Simulation summary

1. hexagonal BN: GFN1-xTB (tight binding) average volume per atom 9.3 Å^3/atom [experiment: volume = 9.04 Å³/atom (diffraction)]
2. Cl5 O1 Rb2 W1 (space group I4mm): hybrid DFT (HSE06) average volume per atom 28.3 Å^3/atom